First-principles data

formula	space group	system	theory	calculated band gap [eV]	expt.
SrBaCaNSb	Pmmm, #47	-	HSE06 hybrid DFT	0.33	-
Ta3MoN4	P2/m	-	r2SCAN meta-GGA	0.00	-
Ni$_2$Cu$_2$Al$_3$	R3m, #160	(11$\bar{2}$0) slab, 6.7 Å thick layer	AM05	0.00	-
MgTe	P42/mnm	(100) surface, 11.6 Å film	DFT (PBEsol)	2.52	bulk MgTe (F-43m): band gap 3.67 eV (2 K)
La2Pd2Sn	P4/mbm	(100) surface, 11.7 Å film	MS0	0.00	-
Mo$_2$Se$_3$Te	C2/m, #12	-	optB88-vdW	0.69	Mo2Se3Te (alloy, P63/mmc): optical gap 1.42 eV (1 layer, photoluminescence peak)
Ti$_3$Rh$_4$In	C2/m, #12	-	HISS	0.00	-
Ta$_3$Cr$_2$Mn	Cmmm, #65	-	mBEEF	0.00	-
TiGaAl	I41/amd	(001) surface, 18.0 Å film	SG4	0.00	-
BaPbHgO$_2$Br$_2$	Cm, #8	(010) slab, 6.2 Å thick layer	r2SCAN meta-GGA	3.21	-
Rh4Ni5	-	(100) film, about 8 Å thick ({110} on the underlying cubic axes), with Co for the outermost Ni	r2SCAN meta-GGA	0.00	-
ScFeCo2Sb2	Pmn21	(010) surface, 8.2 Å film	HISS	0.00	-
In$_2$Sn$_5$	Immm, #71	(010) slab, 11.2 Å thick layer	HSE06 hybrid DFT	0.00	-
W2RuNi	-	(100) film, about 8 Å thick ({110} on the underlying tetragonal axes)	HSE06 hybrid DFT	0.00	-
ZrTiC	C2/m, #12	(110) slab, 12.2 Å thick layer	r2SCAN meta-GGA	0.00	-
Cd4HgSSe4	Imm2	(100) surface, 4.3 Å film	BLYP	1.89	-
SrTlO$_2$Br	P2$_1$/m, #11	(010) slab, 8.7 Å thick layer	HSE06 hybrid DFT	3.51	-
Zr$_4$CuGa	P4/mcc, #124	(101) slab, 4.1 Å thick layer	HSEsol	0.00	-
Ag$_2$SiSeTe$_2$	Cmc2$_1$, #36	-	LC-ωPBE	5.75	-
Ag8Cu	P-31m	-	HSE03	0.00	-
Bi$_2$Se$_2$Te	Immm, #71	(100) slab, 12.7 Å thick layer	HSE06 hybrid DFT	1.42	bulk Bi2Se2Te (alloy, R-3m): band gap 0.25 eV (ARPES at 10-80 K)
CuGaAl	P4/nmm, #129	-	HSE06 hybrid DFT	0.00	-
Ni$_2$Ag$_2$In$_5$Bi	P3m1, #156	(11$\bar{2}$0) slab, 9.0 Å thick layer	DFT-LDA	0.00	-
SnPb$_2$Ge$_2$Si	Cm, #8	-	HSE06 hybrid DFT	0.00	-